DFT results

Q: What does r2SCAN give for BaAlGe (P-6m2)?
A: The DOS within ~0.2 eV of EF is 0.468 states/eV per atom, the mean carrier speed at the Fermi energy is 5.009 10⁵ m/s, the G_Hill is 37.73 GPa, the Young's modulus (Voigt–Reuss–Hill average) is 89.63 GPa, the C11 is 111.5 GPa and the C12 is 27.58 GPa.

Task: estimate the PBEsol result for a sheet of MoSnS2Se2.
Answer: DOS within ~0.2 eV of EF 0.606 states/eV per atom

Task: estimate the LDA result for a sheet of HfSTe.
Answer: DOS within ~0.2 eV of EF 0.218 states/eV per atom

Q: What does PBEsol give for FeCo2Mn (C2/m)?
A: The DOS within ~0.2 eV of EF is 1.216 states/eV per atom, the mean carrier speed at the Fermi energy is 2.555 10⁵ m/s, the spin polarization near the Fermi level is -1.61 % and the highest spin moment of any atom is 2.380 Bohr magnetons.

Task: estimate the PBE+D3(BJ) result for VPtSe4 (P-3m1) (on the lattice of SnPtSe4).
Answer: DOS within ~0.2 eV of EF 0.596 states/eV per atom, spin polarization near the Fermi level 78.66 % and highest spin moment of any atom 1.481 Bohr magnetons

Q: What does RPBE+SOC give for NaMoS3 (Pm-3m) (at 3 GPa)?
A: The DOS within ~0.2 eV of EF is 0.510 states/eV per atom.

Task: estimate the RPBE result for MoCoZn2 (P4/mmm) (+6.75% shear strain between [001] and [110]).
Answer: DOS within ~0.2 eV of EF 1.019 states/eV per atom, mean carrier speed at the Fermi energy 2.630 10⁵ m/s, spin polarization near the Fermi level -50.58 % and highest spin moment of any atom 1.523 Bohr magnetons

Q: What does PBE+SOC give for RuVCN (P3m1) (on the lattice of RuMoCN)?
A: The DOS within ~0.2 eV of EF is 0.664 states/eV per atom.

Q: What does optB86b-vdW give for KCu4Se3 (P4/mmm) (under uniaxial strain of +2.4% in the [100] direction, other dimensions fixed)?
A: The DOS within ~0.2 eV of EF is 0.435 states/eV per atom.

Task: estimate the PBE result for HfWTi3C5 (R3m) (+2% uniaxial strain along [0001]).
Answer: DOS within ~0.2 eV of EF 0.213 states/eV per atom

Q: What does PBE give for Ti3MoCN (Imm2) (uniaxial strain ε = +1.5% along [010])?
A: The DOS within ~0.2 eV of EF is 0.480 states/eV per atom, the E(ε) − E(0) is 2.682 meV atom⁻¹ and the tension-positive uniaxial stress is 4.569 GPa.

Task: estimate the r2SCAN result for LaIrGe3 (I4mm) (under 6 GPa pressure).
Answer: DOS within ~0.2 eV of EF 0.285 states/eV per atom

Task: estimate the PBEsol result for MnCoB8 (P2/m).
Answer: DOS within ~0.2 eV of EF 0.394 states/eV per atom, spin polarization near the Fermi level -3.42 % and highest spin moment of any atom 0.565 Bohr magnetons

Q: What does r2SCAN+rVV10 give for VPtTe4 (P2/m)?
A: The DOS within ~0.2 eV of EF is 0.426 states/eV per atom, the spin polarization near the Fermi level is 24.48 % and the highest spin moment of any atom is 1.866 Bohr magnetons.

Q: What does PBE give for WC-type NbN (P-6m2)?
A: The DOS within ~0.2 eV of EF is 0.113 states/eV per atom, the G_Hill is 214.3 GPa, the Young's modulus (Voigt–Reuss–Hill average) is 523.9 GPa, the C11 is 568.5 GPa, the C12 is 204.7 GPa and the C13 is 132.3 GPa.
In the lab, NbN (hexagonal epsilon, P63/mmc) shows a shear modulus of 201 GPa (ceramic, 300 K, ultrasonic measurements) and a Young's modulus of 510 GPa (ceramic, 300 K, ultrasonic measurements).

Q: What does PBE give for TiSnNbTe6 (Cm) (remark: doubtful)?
A: The DOS within ~0.2 eV of EF is 0.429 states/eV per atom.

Q: What does PW91 give for Hf2HgN2 (P4mm)?
A: The DOS within ~0.2 eV of EF is 0.420 states/eV per atom.

Task: estimate the LDA result for Ti4Al2CN (P-3m1) (fixed Zr4Al2CN cell).
Answer: DOS within ~0.2 eV of EF 0.465 states/eV per atom

Task: estimate the PBEsol result for a two-dimensional (2D) nanosheet of Hf2SSe2Te (-0.8% in-plane biaxial strain) (remark: doubtful).
Answer: DOS within ~0.2 eV of EF 0.131 states/eV per atom

Q: What does PBEsol give for Ti2InN MAX phase (uniaxial strain ε = -0.75% along [11-20])?
A: The DOS within ~0.2 eV of EF is 0.543 states/eV per atom, the E(ε) − E(0) is 0.527 meV atom⁻¹ and the tension-positive uniaxial stress is -1.649 GPa.

Q: What does r2SCAN+rVV10 give for TaRuN (P4/nmm)?
A: The DOS within ~0.2 eV of EF is 0.578 states/eV per atom.

Task: estimate the TPSS result for Ag2NiSn (Pmmn).
Answer: DOS within ~0.2 eV of EF 0.411 states/eV per atom

Task: estimate the WC result for Sr2TiNbO6 (P4/mmm).
Answer: DOS within ~0.2 eV of EF 0.188 states/eV per atom

Task: estimate the PBEsol result for a two-dimensional (2D) nanosheet of NiFePBr (uniaxial strain εyy = +0.8%, y in-plane and ⊥ shortest lattice vector).
Answer: DOS within ~0.2 eV of EF 0.632 states/eV per atom, E(ε) − E(0) 0.443 meV atom⁻¹ and uniaxial membrane stress (negative in compression) 0.506 N/m